DFT results

[SevenNet-l3i5 (machine-learned potential)] rock-salt ScN, (001) in-plane biaxial strain of +0.75% (remark: without LO-TO splitting): ω_max(Γ) = 313 cm-1; vs experiment: ScN (Fm-3m): highest zone-centre phonon = 340.7 cm⁻¹ (film, spectroscopic ellipsometry)
[PBEsol] cubic AlAs, 1 GPa: unit-cell parameter a = 5.656 Å, density = 3.741 g/cm3, mean distance to the closest neighbouring atom = 2.449 Å, shortest As–neighbor distance in the first coordination shell = 2.449 Å, longest As–X distance (X = first-shell neighbor) = 2.449 Å, (V − V_0)/V_0 = -1.332 %; vs experiment: AlAs (F-43m) at ambient pressure: density = 3.729 g/cm³ (300 K); AlAs (sphalerite, F-43m) at ambient pressure: a = 5.662 Å (298 K)